Computed values

[r2SCAN+rVV10] YSiTe3 in No. 162: density = 4.98 g/cm^3, formation energy with respect to competing phases = 7 meV per atom, cohesive energy (E_coh) = 4.22 eV atom⁻¹
[the study of doping limits (r2SCAN+rVV10, against HSE06's band edges)] black elemental phosphorus: n-type dopability limit below the conduction-band minimum (CBM) = -0.95 eV, p-type Fermi level limit above Ev = -1.47 eV, lower of the two doping limits, each measured into the gap from its band edge = -1.47 eV
[DFT-r2SCAN] CsHgSbSe3 in No. 36, (130) slab: surface energy per unit area = 0.14 J/m²
[r2SCAN+U] Y7InMo8F48 in No. 148: B0 = 8 GPa
[the study of a defect (r2SCAN, against HSE06's band edges)] barium hexatitanate in No. 2, Pb_Ti defect: ΔEf of the defect at midgap under optimal growth conditions for its formation = 1.78 eV
[RPBE] In3Te in Imma, (211) surface: WF = 3.65 eV
[DFT-r2SCAN] thallium gallium selenide in No. 140: volume = 26.7 Å^3/atom [measured: volume 26.01 Å³/atom (diffraction)]
[DFT-r2SCAN] Tl8ZrTi7W8O40F8 in No. 8, (100) slab (remark: perhaps lowered by a distortion): surface energy per unit area = 0.77 J/m²
[r2SCAN+U] Li4Cr5Ti3O16 in No. 8: net spin moment = 0.50 μ_B/atom
[DFT-r2SCAN] MgZr3O in No. 63, Co_i defect: binding energy of a single interstitial Co atom = -0.99 eV, relaxation volume of one Co interstitial = 10.0 Å^3, total magnetic moment of the cell with one extra Co atom relative to the pristine cell = 1.09 Bohr magnetons
[DFT-r2SCAN] U2IrC2 in I4/mmm: net spin moment = 0.53 μ_B/atom
[DFT-r2SCAN] Sn2SiO6 in No. 15: volume = 17.2 Å^3/atom
[DFT (LDA)] diamond-cubic Ge in Fd-3m, (110) surface: surface energy per unit area = 1.22 J/m² [measured: Ge (Fd-3m): surface energy 1.06 J/m² ({111} implied)]
[the RPA on the rivals' mixture (on r2SCAN's orbitals)] Ti5MoN6 in No. 12: E_RPA(compound) − E_RPA(competing phases) = 17 meV per atom
[r2SCAN, from the Fermi surface] Y3In in No. 194: mean free-carrier plasma frequency ωpl = 2.31 eV
[DFT-HSE06] CuNbO3F in P-1: calculated min. direct gap = 3.73 eV
[r2SCAN+rVV10] ScTa2S6 in No. 162: modulus of elasticity in shear = 30 GPa, Young's modulus = 73 GPa
[DFT-PBEsol] Zr3Si in No. 86, (001) slab: surface energy per unit area = 1.94 J/m²
[DFT-HSE06] 3R-zirconium(II) chloride in No. 160: calculated min. direct gap = 2.04 eV, calculated energy gap including spin-orbit interaction = 1.35 eV
[r2SCAN+rVV10] CaRhTeO6 in No. 149: B0 = 117 GPa
[r2SCAN+U] Fe7Ti5O18 in P1, (001) surface, on: anion: H adsorption energy at an anion site = -1.00 eV
[DFT-r2SCAN] Mn4Fe3In2 in No. 2: volume = 15.3 Å^3/atom
[r2SCAN+rVV10] Li2CdSb in No. 225: volume = 19.0 Å^3/atom
[r2SCAN+rVV10] diindium selenide in No. 164: B0 = 36 GPa
[r2SCAN+rVV10] Er2C2Te in No. 15: density = 8.40 g/cm^3, formation energy with respect to competing phases = -17 meV per atom, electronic density of states at the Fermi level N(EF) = 0.20 per eV per atom
[DFT-r2SCAN] TlBO3 in R-3c: volume = 11.5 Å^3/atom
[DFT-HSE06] CdZnTe2 in No. 122: calculated band gap = 1.81 eV
[the study of doping limits (r2SCAN, against HSE06's band edges)] TiGeO4 in Cmmm: n-type dopability limit below the conduction-band minimum (CBM) = -0.73 eV, p-type Fermi level limit above Ev = 0.98 eV, lower of the two doping limits, each measured into the gap from its band edge = -0.73 eV
[r2SCAN+rVV10] AgHg2BSe4 in No. 82, neutral V_Hg defect: M_tot(with vacancy) − M_tot(pristine) = 0.00 Bohr magnetons
[DFT-r2SCAN] Ti2InN MAX phase, O_i defect: relaxation volume of one O interstitial = 11.7 Å^3, total magnetic moment of the cell with one extra O atom relative to the pristine cell = 0.00 Bohr magnetons
[DFT-PBEsol] LiHg3 in P63/mmc, (20-21) surface: WF = 4.11 eV
[r2SCAN+rVV10] Ge2TeS in No. 11, (100) slab: surface energy per unit area = 0.20 J/m²